Calculated properties

Compound; Symmetry; Case; Functional; Remark; Result; observed
LiGaP₄O₁₂; Pbcn; -; r2SCAN+rVV10; -; volume 12.7 Å³/atom; -
Cu₂MnTe₂; P3̄m1; -; DFT (r2SCAN); -; formation energy -0.18 eV/atom; -
B₂₄C₃O₂; Cm; -; r2SCAN+rVV10; -; "shear modulus 213 GPa; Young's modulus 495 GPa"; -
NaBaZnInO4; I-4; -; r2SCANh; -; theoretical band gap 2.86 eV; -
Mg₁₁Mn₇Fe₂GaRhSnGe₇O₄₀; R3m; -; r2SCAN+U; the magnetic order is undecided; magnetic moment 0.21 μB/atom; -
anti-bixbyite Mg₃Sb₂; -; -; r2SCANh; -; theoretical band gap 2.01 eV; Mg3Sb2 (P-3m1): band gap 0.82 eV (0 K)
Rh₂Si(331) slab; Fm3̄m; -; DFT-PBEsol; -; surface energy 2.16 J/m2; -
Co₆NiGe; Fm3̄m; -; DFT (r2SCAN); -; "largest atomic moment 1.85 μB; magnetisation 1.45 T; size of the spin polarisation at Fermi level 68 %; lead of parallel spins over the best other order 47 meV per magnetic atom"; -
Y₅SiP₃; R3m; -; hybrid DFT (HSE06); -; theoretical band gap 0.00 eV; -
YCrMoN₄; Imm2; -; DFT (r2SCAN); -; magnetic moment 0.00 μB/atom; -
diamond cubic Si; Fd-3m; -; hybrid DFT (HSE06); -; "theoretical least direct gap 3.31 eV; density 2.32 g/cm³; energy above competing phases 0 meV/atom"; smallest direct gap 3.5 eV (298 K, at zone centre), density 2329 kg/m³ (diamond cubic, 298 K)
iron dioxide; Ima2; -; r2SCAN+U; -; volume 18.8 Å³/atom; FeO2 (P1): volume 14.21 Å³/atom (diffraction)
Al₃OF₇; C2; -; DFT (r2SCAN); -; magnetic moment 0.00 μB/atom; -
Ir₂SiO₆; P4̄2₁m; -; DFT (r2SCAN); -; "largest atomic moment 0.30 μB; magnetisation 0.00 T; size of the spin polarisation at Fermi level 0.00 %; lead of parallel spins over the best other order -13 meV per magnetic atom"; -
Ga₂B; Im3̄; -; DFT (r2SCAN); -; volume 16.1 Å³/atom; -
Mg2Cr2S5; C2/m; -; r2SCAN+rVV10; -; "largest atomic moment 2.77 μB; magnetisation 0.00 T; lead of parallel spins over the best other order -9 meV per magnetic atom"; -
Mn3Ni4Ge; P4/mmm; (201) surface; DFT (r2SCAN); -; surface energy 1.58 J/m2; -
Li3MnO4; Pmn21; -; hybrid DFT (HSE06); -; theoretical band gap 3.98 eV; -
Sr₄ON₂; Cmc2₁; -; DFT (r2SCAN); -; volume 20.0 Å³/atom; -
Cs₂LiYF₆; Fm3̄m; -; DFT (r2SCAN); -; formation energy -3.59 eV/atom; -
Ti₆O; P3̄1m; -; PBEsol+DMFT at 600 K with a fixed double counting; -; magnetic ions' share of the states at the poorer edge of the gap by DMFT, taken as 0 if there is no gap or a wide band sets it 0.00 %; -
W₂O₅I₂; C2/c; -; G0W0 with the Wannier-Mott model (from r2SCAN); estimated for the indirect exciton, with the direct one at 1.01 eV, and with the binding by the Wannier-Mott model; theoretical optical gap by G0W0 and the Bethe-Salpeter equation 0.91 eV; -
Mo₅B₃(001) slab; I4/mcm; -; DFT (r2SCAN); -; work function 4.50 eV; -
HgNi3O4; R-3m; -; DFT (HSE06); -; band gap of the HSE06 run from which G0W0 starts 1.16 eV; -